Simulation summary

GePtZn [Pnma]
functional: r2SCAN
ρ: 11.62 g/cm³
cohesive energy per atom: 4.02 eV atom⁻¹
density of states at the Fermi energy: 0.232 per eV per atom

Mg2O5W [Cmcm]
functional: r2SCAN
remark: without LO-TO splitting
highest Γ-point phonon frequency: 889 cm-1

Er3Tl4 [R-3]
functional: r2SCAN
resistivity ρ at 300 K: 105.4 μΩ cm

BeCdSn2P4 [I-4]
functional: HSE06
κL along a at room temperature (HSE06, BTE): 20.55 W/mK
phononic thermal conductivity κph parallel to the crystallographic b axis at room temperature from the BTE at the HSE06 level: 20.55 W/mK
κL along c at room temperature (HSE06, phonon BTE): 19.58 W/mK
HSE06 BTE mean free path Λ50 at 50% thermal conductivity accumulation at room temperature: 433.5 nm
mean phonon thermal conductivity κph at room temperature for isotopically pure material (Boltzmann transport, HSE06): 21.79 W/mK
4-phonon scattering normalised by total scattering for heat-transporting modes at room temperature (phonon Boltzmann equation, HSE06 hybrid DFT): 7.6 %

Al2MnNi [P4/mmm], wavelength: 633, thickness: 10
functional: r2SCAN
minimum plasma energy over polarizations: 5.12 eV
intermediate-to-maximum principal plasma frequency ratio: 0.82
optical reflectivity at a wavelength of 633 nm: 47 %
plasmonic quality factor −ε1/ε2 at 633 nm: 0.10
CIELAB L*: 72
CIELAB a*: 2

SnTe4Zr [Cmc2_1]
functional: r2SCAN+rVV10
phonon thermal conductivity along b at room temperature from r²SCAN Boltzmann transport calculations: 0.83 W/mK
lattice thermal conductivity κL in the c direction at room temperature from the phonon BTE with the r2SCAN functional: 2.00 W/mK
phonon mean free path at which the normalized cumulative κL reaches 0.5 (BTE with r2SCAN, T = 300 K): 45.9 nm
four-phonon (4ph) share of scattering among the phonons responsible for heat transport at room temperature from the Peierls–Boltzmann equation in r2SCAN: 5.3 %

Cu2AlBS4 [I-4]
functional: r2SCAN
lattice thermal conductivity along the most conductive direction at room temperature (BTE, r2SCAN): 8.01 W/mK
isotope-pure κph at room temperature, averaged over directions (BTE, r2SCAN): 7.12 W/mK
four-phonon (4ph) share of scattering among the phonons responsible for heat transport at room temperature from the Peierls–Boltzmann equation in r2SCAN: 10.5 %
phonon mean free path at which the normalized cumulative κL reaches 0.5 (BTE with r2SCAN, T = 300 K): 176.0 nm
lattice thermal conductivity along the a axis at room temperature from the Boltzmann transport equation with r2SCAN: 6.60 W/mK
phonon thermal conductivity along b at room temperature from r²SCAN Boltzmann transport calculations: 6.60 W/mK

Ga3La2Pd5 [Ibam]
functional: r2SCAN
ΔHf: -0.85 eV atom⁻¹

Ag2CdGeSeTe3 [Cm], gap: HSE06, wavelength: 248, period: 100, width: 30, height: 225
functional: r2SCAN+rVV10 with the gap of HSE06, with independent particles
real part of the film's complex refractive index at 248 nm: 2.46
imaginary part of the film's refractive index at 248 nm: 1.83

Cu2S2Se2SiZn [C2]
functional: r2SCAN
ΔHf: -0.58 eV atom⁻¹

Sc5SiTe5 [C2/m]
functional: the Boltzmann equation for a metal (r2SCAN, scaled by Ziman's formula, with PBEsol's spin-orbit correction)
electrical resistivity due to phonon scattering at 77 K in the Ziman approximation, using r2SCAN with any correction for spin-orbit interaction: 5.70 μΩ cm

C2CdO6Rb2 [R-3m]
functional: r2SCAN
ε∞: 2.71
minimum optical phonon frequency at q = 0: 66 cm-1
maximum phonon frequency ω_max at Γ (with NAC): 1527 cm-1
mean infrared-active phonon frequency: 145 cm-1

InGaTe [P3m1]
functional: r2SCAN
ΔHf: -0.19 eV atom⁻¹

rutile manganese difluoride [P4_2/mnm]
functional: r2SCAN+U
volume: 13.2 Å3/atom
lab value: volume = 13.11 Å³/atom (diffraction)

Ta7W [R-3m]
functional: r2SCAN+rVV10
hyperbolic window width ΔE: 0.00 eV
chroma: 4
CIELAB L*: 71
CIELAB a*: 4
CIE b*: -2
minimum plasma energy over polarizations: 7.75 eV

CaIn2O4 [Pnma]
functional: r2SCAN
high-frequency dielectric constant ε∞ (r2SCAN): 4.17

BeS2Zn [I-42d]
functional: HSE06
magnetic moment per atom: 0.00 μB per atom

CaLiP [Pnma], (210) surface
functional: r2SCAN+U
surface energy: 0.85 J/m²

Ta2B (ditantalum boride) [I4/mcm], (103) surface
functional: r2SCAN
surface energy: 3.30 J/m²

CaLa2Cu6 [P6/mmm]
functional: r2SCAN
magnetic moment per atom: 0.00 μB per atom

wurtzite silicon carbide
functional: HSE06
ΔHf: -0.27 eV atom⁻¹
lab value: SiC (β, cubic, F-43m): formation enthalpy = -65.3 kJ/mol, or -0.338 eV/atom (298 K)

In4SbTe3 [I4/mmm]
functional: the bands' velocities (r2SCAN, with PBEsol's spin-orbit correction)
r²SCAN intraband plasma frequency with spin-orbit coupling correction, if any: 6.01 eV

Ca2YO3 [Immm]
functional: r2SCAN
phonon-limited resistivity at room temperature along the most conductive direction (r2SCAN, with any spin-orbit correction): 19.64 μΩ cm

chalcopyrite CdSb2Sn
functional: r2SCAN+rVV10
magnetic moment per atom: 0.00 μB per atom

LiP3Si2 [Cmc2_1]
functional: r2SCAN+rVV10
ρ: 2.28 g/cm³
energy above the convex hull of competing phases: -5 meV atom⁻¹
cohesive energy per atom: 4.02 eV atom⁻¹

V-phase Ni4Si7Ti4, (312) surface, spin-unpolarized
functional: r2SCAN
E_vac − EF: 4.47 eV

ScPtP [Pnma]
functional: r2SCAN
ΔHf: -1.35 eV atom⁻¹

Ba3CCl4O3 [Pnma]
functional: phonons at Γ and the response to a field (r2SCAN)
static relative permittivity supplied to AMSET: 9.5
effective polar-optical-phonon (POP) energy: 26 meV

Cu6Sn5Y3 [Immm]
functional: isotropic Eliashberg theory in r2SCAN
superconducting Tc within the isotropic approximation to Eliashberg theory: 0.0 K

Al2Se6Zn3 [R3]
functional: ensemble Monte Carlo (on r2SCAN's valleys corrected by HSE06)
mean electron velocity over the first 50 nm of travel (E = 100 kV/cm): 2.64 10⁷ cm/s
electron drift velocity at 100 kV/cm: 0.94 10⁷ cm/s

ecandrewsite (zinc metatitanate)
functional: the Bethe-Salpeter equation (on r2SCAN's bands)
lowest singlet exciton binding energy from the Bethe–Salpeter equation: 0.558 eV
singlet–triplet energy gap ΔEST: 138.1 meV
lowest bright exciton oscillator strength for optimally polarised light: 0.4 per nm³
first bright exciton's total oscillator strength: 0.119 per nm³
energy of the first non-dark singlet exciton relative to the lowest singlet: 14 meV
splitting between the lowest singlet exciton and the first bright exciton: 52 meV

O8Ru3Sr2 [C2/m], (111) surface
functional: r2SCAN
surface energy: 0.92 J/m²